First-principles data

GGA-PBEsol run on L10 VIr, -0.75% biaxial strain in the (001) plane finished: mean atomic volume = 13 Å³/atom; vs lab value: unstrained VIr (P4/mmm): volume = 13.79 Å³/atom (diffraction)
optB88-vdW run on W3Ta4 in R-3m finished: formation enthalpy = 0.3 eV/atom
GGA-PBEsol run on GeSiN2O in Cc, -2% uniaxial strain along [010] finished: a = 9.186 Å, lattice parameter b = 5.532 Å, length of lattice vector c = 4.995 Å, crystal density = 3.787 g/cm^3, mean distance to the closest neighbouring atom = 1.698 Å, d_min(Ge–first shell) = 1.766 Å
EAM (force field) run on PtCuAl2 in P4mm (remark: doubtful: it relaxed to a cell whose proportions differ from the given one's by over 8%) finished: minimum optical phonon frequency ω_min at the Γ point (imaginary modes negative) = 107.1 cm^-1
PBE+D3(BJ) run on Cu2Cd3Sn3O8 in P4mm finished: total magnetic moment per atom = 0.0 Bohr magnetons per atom
HSE06@PBE run on ordered GaSe0.5S0.5 in P-6m2, -2.4% uniaxial strain along [1-100] finished: computed minimum direct energy gap = 1.982 eV
WC+SOC run on rock-salt silver monochloride, +2.4% biaxial strain in the (111) plane, other dimensions held finished: computed minimum direct energy gap = 2.795 eV; vs lab value: unstrained AgCl (Fm-3m): smallest direct gap = 5.1 eV (roughly, at an unstated temperature, from the absorption edge)
GGA-PBEsol run on ordered Ta0.5Nb0.5P in Imm2 finished: formation enthalpy = -1.1 eV/atom